PBEsol predicts that In2NP (space group R3m) has a formation energy from the elements of 0.06 eV per atom. PBE predicts that BaNi9As5 (space group P6_3/mmc) has a mean atomic volume of 14.9 Å^3/atom. PBE predicts that B4SbP3 (space group P-43m) (+3% biaxial strain in the (110) plane) has a ρ of 3.840 g/cc, a mean nearest-neighbour (NN) spacing of 2.047 Å, a minimum first-shell coordination distance d_min of B of 2.023 Å, a distance from B to its farthest first-shell neighbor of 2.228 Å and an out-of-plane strain ε_⊥ for the (110) orientation of -0.712 %. PBE predicts that a free-standing 2D crystal of Pt3TeSSe4 (+1.6% uniaxial strain along a shortest lattice vector, other dimensions held) (remark: doubtful) has a conduction band minimum below the vacuum level of 4.63 eV. PBEsol predicts that a free-standing 2D crystal of ordered In0.75Ga0.25Te0.5Se0.5 (-2% uniaxial strain in its plane, at right angles to a shortest lattice vector) (remark: doubtful) has a conduction band minimum below the vacuum level of 4.35 eV. r²SCAN predicts that La2NiO4 (space group Fmmm) (+3% shear strain between [110] and [001]) has a largest single-site spin moment (m_max) of 1.505 μ_B. When unstrained La2NiO4 (phase not stated) is measured, the ordered moment is 1.68 μB (for Ni, neutron diffraction). PBE predicts that ordered Hf0.8Ti0.2O2 (space group C2/m) has a mean atomic volume of 10.5 Å^3/atom. PBE gives Ti3Ta3C4Si2 (space group P3m1) (+0.8% biaxial strain in the (0001) plane) a mean atomic volume of 12.7 Å^3/atom. PBEsol predicts that Al3S4 (space group Fd-3m) (+2.25% shear strain between [001] and [110]) has a mean nearest-neighbour (NN) spacing of 2.329 Å, a minimum first-shell coordination distance d_min of Al of 2.289 Å and a distance from Al to its farthest first-shell neighbor of 2.434 Å. PBE+D3(BJ) predicts that ordered WS1.5Se0.5 (space group Pmm2) (+1% uniaxial strain along [001]) (remark: without LO-TO splitting) has a highest phonon wavenumber at q = 0 (without LO–TO splitting) of 428 1/cm. PBEsol predicts that palladium diphosphide (space group C2/c) has an a-axis length of 6.780 Å, a unit cell dimension b of 5.850 Å, a length of lattice vector c of 5.860 Å, a ρ of 5.676 g/cc, a mean nearest-neighbour (NN) spacing of 2.251 Å and a β (conventional cell) of 122.0 degrees. As measured, it has a density of 5.631 g/cm³ (NiP2 type, calculated from the unit cell). PBEsol predicts that ZrTi2 (space group P6/mmm) (+1.5% biaxial strain in the (0001) plane, other dimensions held) has a softest optical mode frequency at q = 0 (negative if unstable) of 110.9 1/cm. PET-OMat-S (machine-learned potential) gives CuAu-I-type GaSb0.5As0.5 (-0.5% biaxial strain in the (001) plane) a mean atomic volume of 26.7 Å^3/atom. r²SCAN predicts that Au4GaPb (space group R3) has a calculated E_gap of 0.00 eV. MACE-MPA-0 (machine-learned potential) predicts that In2GaTl2Sb5 (space group Imm2) has a softest optical mode frequency at q = 0 (negative if unstable) of 29.16 1/cm. r²SCAN predicts that beta-titanium has a mean atomic volume of 17.2 Å^3/atom. In the lab, Ti (Im-3m) shows a volume of 17.68 Å³/atom (298 K, diffraction). PBEsol predicts that CSi5 (space group Amm2) (remark: doubtful: it includes the strain energy of another functional's geometry) has a formation energy from the elements of 0.28 eV per atom. PBEsol predicts that AgCuCl2 (space group R-3m) (remark: without LO-TO splitting) has a highest phonon wavenumber at q = 0 (without LO–TO splitting) of 218 1/cm. PET-OMAD-S (machine-learned potential) predicts that In2BSbAs2 (space group Imm2) (-2.25% biaxial strain in the (001) plane) has a mean atomic volume of 23.6 Å^3/atom. PBE predicts that TaW2Mo3C6 (space group P3m1) (+1.5% biaxial strain in the (0001) plane, other dimensions held) has a calculated E_gap of 0.00 eV. r²SCAN gives rhombohedral germanium(II) telluride a mean atomic volume of 27.9 Å^3/atom. Experiment gives GeTe (Fm-3m) a volume of 26.81 Å³/atom (diffraction). PET-OMAD-S+D3(BJ) (machine-learned potential) gives Sn4S3Se5 (space group Cm) a mean atomic volume of 22.6 Å^3/atom. LDA gives B2 ZrRu (space group Pm-3m) (remark: doubtful) a mean Fermi velocity ⟨v_F⟩ of 6.237 10⁵ m/s. LDA gives ordered Sn0.25Ge0.75 (space group P-4m2) (+2% biaxial strain in the (100) plane) an electronic DOS in a window of about ±0.2 eV centered on the Fermi energy of 0.047 states/eV per atom, an E_strained − E_unstrained of 8.313 meV atom⁻¹ and an average in-plane stress (σ_xx + σ_yy)/2 (tensile > 0) of 2.645 GPa. GFN1-xTB (tight binding) predicts that Ti3VWC5 (space group R3m) has a softest optical mode frequency at q = 0 (negative if unstable) of 102.5 1/cm. r²SCAN gives WVSe2Te2 (space group P3m1) (on the lattice of WMoSe2Te2) a calculated E_gap of 0.00 eV. r²SCAN gives Pb5C3Ge2 (space group P3m1) (at 4.5 GPa) an a-axis length of 3.665 Å, a length of lattice vector c of 18.79 Å, a ρ of 9.248 g/cc, a mean nearest-neighbour (NN) spacing of 2.416 Å, a minimum first-shell coordination distance d_min of C of 2.254 Å and a distance from C to its farthest first-shell neighbor of 2.266 Å. rigid-ion Morse (force field) predicts that BaAl2SnO6 (space group P4/mmm) has a mean atomic volume of 10.7 Å^3/atom. revPBE gives titanium orthosilicate (space group C2) (+1.5% uniaxial strain along [001]) an E_strained − E_unstrained of 0.611 meV atom⁻¹ and a uniaxial stress (tension positive) of 0.695 GPa. GW (G₀W₀@PBEsol) gives InAlO3 (space group R3c) (+1% biaxial strain in the (10-10) plane, other dimensions held) a calculated E_gap of 3.72 eV. SevenNet-0 (machine-learned potential) predicts that ordered Mg0.25Cd0.5Zn0.25Se (space group R3m) has an elastic stiffness constant C44 of 14.17 GPa, a Hill-averaged Poisson ratio of 0.343, a longitudinal wave speed c_L in a polycrystal of 3.814 km/s, a polycrystalline shear wave velocity of 1.867 km/s and a θ_D from the mean sound velocity of 206.6 K. LDA gives WSeTe (space group Pm) an electronic DOS in a window of about ±0.4 eV centered on the Fermi energy of 0.301 states/eV per atom.